Calculated properties

SevenNet-l3i5 (machine-learned potential) gives anti-CdI2-type dititanium oxide (P-3m1) (+1% uniaxial strain along [1-100]) an E<sub>strained</sub> − E<sub>unstrained</sub> of 1.025 meV/atom and a uniaxial tensile stress (negative in compression) of 2.668 GPa.
MACE-MPA-0 (machine-learned potential) predicts that Zr<sub>2</sub>Si (dizirconium silicide) (I4/mcm) has an average volume per atom of 19.3 Å^3/atom. Measurements on it find a volume of 19.29 Å³/atom (diffraction).
DFT (PBEsol) predicts that ordered InP<sub>0.5</sub>Sb<sub>0.5</sub> (P3m1) has a formation enthalpy of -0.08 eV/atom.
DFT (PBEsol) predicts that Hf<sub>2</sub>Au<sub>3</sub>Cu (P4mm) has a density of states within about 0.2 eV of the Fermi energy of 0.490 states/eV per atom, an intraband plasma frequency ω<sub>p</sub> (isotropic average) of 2.429 eV, an unscreened plasma energy in the basal plane of 2.630 eV, a bare c-axis plasma frequency ω<sub>p</sub>,c of 1.964 eV, a bulk resistivity × MFP, directional mean of 27.36 10⁻¹⁶ Ω m² and a bulk resistivity × MFP, basal plane of 22.65 10⁻¹⁶ Ω m².
DFT (PBEsol) predicts that β-mercury sulfide (-0.5% uniaxial strain along [001]) has a lowest optical phonon frequency at Γ (imaginary shown as negative) of 174.7 1/cm.
DFT (PBEsol) predicts that InSnSb<sub>2</sub> (Cmmm) (on the lattice of AuSnSb2) has a lowest optical phonon frequency at Γ (imaginary shown as negative) of 21.71 1/cm.
r²SCAN+rVV10 gives NbWSeTe<sub>3</sub> (P3m1) (remark: doubtful: two programs disagree under rVV10) a density of states within about 0.2 eV of the Fermi energy of 0.576 states/eV per atom.
DFT (PBEsol) predicts that MgCdHg3Se5 (R3m) (remark: without LO-TO splitting) has a maximum zone-center phonon frequency (no LO-TO splitting) of 281 1/cm.
DFT (PBEsol) predicts that SrPtH<sub>4</sub> (Immm) (on the lattice of CaPtH4) has a calculated E<sub>g</sub> of 0.83 eV.
hybrid DFT (HSE06) gives MgY2Li (P4mm) (remark: doubtful: it includes the strain energy of another functional's geometry) a formation enthalpy of 0.01 eV/atom.
DFT (r2SCAN) predicts that V<sub>5</sub>RhSi<sub>2</sub> (P-4m2) (on the lattice of V5RhGa2) has a density of states within about 0.2 eV of the Fermi energy of 0.701 states/eV per atom.
hybrid DFT (HSE06) predicts that MgIn<sub>2</sub>SnN<sub>4</sub> (I-42m) has a CBM effective mass of 0.13 m_0.
PET-OMat-S (machine-learned potential) predicts that Cd3SSeTe (P3m1, no. 156) has a lowest optical phonon frequency at Γ (imaginary shown as negative) of 25.08 1/cm, a κ<sub>l</sub>,avg (300 K) of 3.983 W/(m·K), a phonon thermal conductivity perpendicular to the c-axis at 300 K of 4.144 W/(m·K), a c-axis lattice thermal conductivity at 300 K of 3.662 W/(m·K) and a lattice thermal conductivity (κ<sub>xx</sub> + κ<sub>yy</sub> + κ<sub>zz</sub>)/3 at 300 K with one isotope per element of 4.029 W/(m·K).
hybrid DFT (HSE06) gives Ge<sub>2</sub>As<sub>2</sub>Te<sub>5</sub> (P-3m1) (-0.75% uniaxial strain along [11-20]) a calculated E<sub>g</sub> of 0.50 eV.
PET-OMAD-S (machine-learned potential) predicts that HgZn3S2Se2 (P3m1) (remark: without LO-TO splitting) has a maximum zone-center phonon frequency (no LO-TO splitting) of 326 1/cm.
r²SCAN+D3(BJ) gives ordered SiSe<sub>0.5</sub>S<sub>1.5</sub> (P2<sub>1</sub>) a formation enthalpy of -0.75 eV/atom.
DFT (PBEsol) predicts that AlSiP (P3m1) (-1.5% biaxial strain in the (0001) plane) (remark: without LO-TO splitting) has a maximum zone-center phonon frequency (no LO-TO splitting) of 507 1/cm.
hybrid DFT (HSE06) gives SrPbV<sub>2</sub>O<sub>8</sub> (P-3) a calculated minimum direct energy gap of 3.975 eV.
DFT (r2SCAN) predicts that Al<sub>3</sub>PAsSb (Cm) (+4.5% shear strain between [010] and [001]) (remark: without LO-TO splitting) has a maximum zone-center phonon frequency (no LO-TO splitting) of 420 1/cm.
PET-MAD-S 1.6 (machine-learned potential) predicts that Ca2Cu2In (Immm) has a K<sub>0</sub> of 52 GPa.
DFT (PBEsol) predicts that Ca<sub>2</sub>HfZrO<sub>6</sub> (C2/m) has an average volume per atom of 12.4 Å^3/atom.
PET-MAD-S 1.6 (machine-learned potential) gives RaNiBr<sub>6</sub> (R-3m) (remark: without LO-TO splitting) a maximum zone-center phonon frequency (no LO-TO splitting) of 261 1/cm.
DFT (PBEsol) predicts that VRhZn (P4/nmm) (-3% biaxial strain in the (001) plane) has a lowest optical phonon frequency at Γ (imaginary shown as negative) of 72.41 1/cm.
hybrid DFT (HSE06) gives Ir<sub>3</sub>Pt (P4/mmm) a density of states within about 0.2 eV of the Fermi energy of 0.740 states/eV per atom and a mean magnitude of the group velocity on the Fermi surface of 6.657 10⁵ m/s.
DFT (r2SCAN) predicts that InAl<sub>3</sub>AsSb<sub>3</sub> (Cm) (+2% biaxial strain in the (001) plane) has an average volume per atom of 29.7 Å^3/atom.
OFR2 predicts that FeTe (iron telluride) (Fm-3m) (remark: not the ground state) has an average volume per atom of 20.0 Å^3/atom. When FeTe (P63/mmc) is measured, the volume is 17.67 Å³/atom (diffraction).
rVV10 predicts that PbGeTe3 (P-31m) has a formation enthalpy of -0.13 eV/atom.
BEEF-vdW gives ordered Si<sub>0.5</sub>Sn<sub>0.5</sub> (Cm) a calculated E<sub>g</sub> of 0.00 eV.
DFT (PBEsol) gives HfZr<sub>2</sub>Ni (P4/mmm) (on the lattice of HfZr2Pd) a lowest optical phonon frequency at Γ (imaginary shown as negative) of 91.70 1/cm.
DFT (r2SCAN) gives Sr<sub>4</sub>Li<sub>3</sub>AgAs<sub>4</sub> (Imm2) a formation enthalpy of -1.14 eV/atom.
r²SCAN+D3(BJ) gives InGaO<sub>3</sub> (Cmc2<sub>1</sub>) an average volume per atom of 12.3 Å^3/atom. Experiment gives InGaO3 (P63/mmc) a volume of 11.42 Å³/atom (diffraction).
DFT (r2SCAN) gives HfNbCu (P4/nmm) a density of states within about 0.2 eV of the Fermi energy of 0.772 states/eV per atom, a bare c-axis plasma frequency ω<sub>p</sub>,c of 3.584 eV, a bulk resistivity × MFP, directional mean of 8.802 10⁻¹⁶ Ω m², a bulk resistivity × MFP, basal plane of 6.913 10⁻¹⁶ Ω m² and a c-axis resistivity–mean free path product of 19.42 10⁻¹⁶ Ω m².